Simulation summary

compound	symmetry	system	method	result	measured
KAcO₂	I4₁/amd	-	r2SCAN meta-GGA	static dielectric constant 37	-
YZnGe	P6₃/mmc	-	r2SCAN meta-GGA	root-mean-square Fermi velocity 5.52 10⁵ m/s; ratio of the middle to the lowest plasma frequency 1.6	-
SrPtSb-type BaPtAs	-	-	anisotropic Eliashberg theory in PBEsol, with spin-orbit coupling	superconducting temperature by anisotropic Eliashberg theory, with spin-orbit coupling 5.7 K	-
B-vanadium pentoxide	-	-	r2SCAN meta-GGA	theoretical least direct gap 1.80 eV	V2O5 (Pmmn): smallest direct gap = 2.3 eV (powder, diffuse reflectance)
Li₄CuCl₅	C2/c	-	r2SCAN+rVV10	mean electron effective mass 0.63 m_e	-
HTeO₂Cl	P2₁2₁2₁	-	HSE06 with spin-orbit coupling	spin splitting at the conduction edge in HSE06 89 meV; band gap with spin-orbit coupling in HSE06 4.12 eV; spin splitting at the valence edge in HSE06 17 meV; excess of the least direct gap over the band gap with spin-orbit coupling in HSE06 0.14 eV; valley splitting of the valence edge in HSE06 0.000 meV	-
MoO₃·H₂O	C2	-	r2SCAN+rVV10, at 0 K, by one route	spontaneous polarisation 36.1 μC/cm²	-
sphalerite-type cadmium telluride	-	-	r2SCAN meta-GGA	density 5.66 g/cm³; energy above competing phases -336 meV/atom; cohesive energy 2.24 eV/atom	density = 5.85 g/cm³ (cubic), cohesive energy = 2.2 eV per atom
Rb₂Ga₂As₂O₇	P3̄m1	-	DD-RSH-CAM with spin-orbit coupling	theoretical band gap 7.5 eV	-
Zn₂GeSiAs₄	C2	-	r2SCAN+rVV10	mean mass of the heavier carrier 0.32 mₑ	-
Sc₆N₂H₇	P3̄1m	-	r2SCAN meta-GGA	formation energy -1.1 eV/atom	-
NaMnCrBr6	P312	-	r2SCAN+U+rVV10	formation energy -1.2 eV/atom	-
indium selenide chloride	P2₁/m	-	r2SCAN+rVV10	mean electron effective mass 0.48 m_e	-
TiPd₃	I4/mmm	-	r2SCAN meta-GGA	phonon-limited resistivity at 300 K along the best direction 11.96 μΩ cm; ratio of the highest to the lowest resistivity by direction 1.33; phonon-limited resistivity at 77 K by Ziman's formula in r2SCAN 2.19 μΩ cm; rise of the phonon-limited resistivity with temperature at 300 K in r2SCAN 0.362 % per K; Drude lifetime of the electrons at 300 K in r2SCAN 21.4 fs; plasma energy in r2SCAN 4.00 eV	-
BaHg₂O₂	C2/m	-	G0W0@r2SCAN (with r2SCAN's spin-orbit coupling added)	theoretical least direct gap by G0W0 with spin-orbit coupling 3.34 eV; theoretical excess of the least direct gap over the band gap by G0W0 with spin-orbit coupling 0.31 eV	-
Tl₂BrCl	R3̄m	-	r2SCAN+rVV10	density 6.40 g/cm³; energy above competing phases 36 meV/atom; cohesive energy 2.92 eV/atom	-
half-Heusler LiMgBi	-	-	r2SCAN+rVV10	density 5.21 g/cm³; energy above competing phases 179 meV/atom; cohesive energy 2.34 eV/atom	-
In₂TeBr	R3̄m	-	r2SCAN, from the optical spectrum	plasma energy of the free electrons 3.86 eV	-
sodium aluminate	I4̄2d	-	r2SCAN, of the electrons alone, at long wavelengths	refractive index 1.588; birefringence 0.026	NaAlO2 (Pna21): refractive index = 1.566 (at 589 nm)
Li₂NiOs₃Si₂	P4̄m2	-	r2SCAN meta-GGA	net magnetic moment 0.0 μB/atom	-
Rh₃TlSn₂	P6/mmm	-	r2SCAN meta-GGA	density 10.49 g/cm³; energy above competing phases -31 meV/atom; cohesive energy 4.53 eV/atom; states at Fermi level 0.42 per eV per atom	-
rhombohedral bismuth triiodide	-	-	an optimally tuned hybrid (PBE-based, with a spin-orbit correction)	theoretical excess of the least direct gap over the band gap, by the optimally tuned hybrid 0.10 eV	-
BeB₂C₂	P6₃/mmc	-	PBEsol, at 300 K with vibrations	volume at 300 K with vibrations by PBEsol 7.83 Å³ per atom	-
TaWB₂	Amm2	-	r2SCAN meta-GGA	net magnetic moment 0.0 μB/atom	-
CuHgSeCl	Pbam	-	HSE06 hybrid DFT	theoretical band gap 1.6 eV	-
K2Ta2WO9	P3m1	-	HSE06 hybrid DFT	theoretical least direct gap 3.38 eV; theoretical band gap with spin-orbit coupling 3.03 eV	-
Ra₂AgBi	Fm3̄m	carriers: holes	PBEsol, with HSE06's band energies	hole mobility from full matrix elements, along the best axis 190 cm²/(V s); weighted hole mobility, the mobility times the density-of-states mass to the power 3/2 310 cm²/(V s); momentum relaxation time of holes 30 fs; size of the Seebeck coefficient with 10¹⁸ holes per cm³, by that model 490 μV/K; acoustic phonons' share of the holes' resistance, to the nearest 5% 5 %; holes' density-of-states mass on HSE06's bands 1.38 mₑ	-
Dy2Pd3PbBi	R3m	-	r2SCAN meta-GGA	volume 22 Å³/atom	-
lithium tetraborate	I4₁cd	gap: G0W0	the Bethe-Salpeter equation (on r2SCAN's bands)	binding energy of the lowest singlet exciton by the Bethe-Salpeter equation 1.281 eV; height of the first bright exciton above the lowest singlet 78 meV; separation of the lowest singlet from the first that isn't dark 0.000 meV; total oscillator strength of the first bright exciton 0.74 per nm³; best-polarised oscillator strength of the first bright exciton 1.1 per nm³; height of the lowest singlet exciton above the lowest triplet 321.5 meV	-
K₂ZrS₃	Cmc2₁	-	r2SCAN+rVV10	volume 28 Å³/atom	-
BaScO2(OH)	Pmc21	-	r2SCAN meta-GGA	density 5.02 g/cm³; energy above competing phases 68 meV/atom; cohesive energy 5.66 eV/atom	-
beta-molybdenum diboride	-	-	r2SCAN meta-GGA	logarithmic mean energy of the phonons that couple in r2SCAN 36.6 meV; London penetration depth without defects in r2SCAN 37 nm; coherence length without defects in r2SCAN 1029 nm; product of λ and the phonons' mean square energy in r2SCAN 915 meV²	-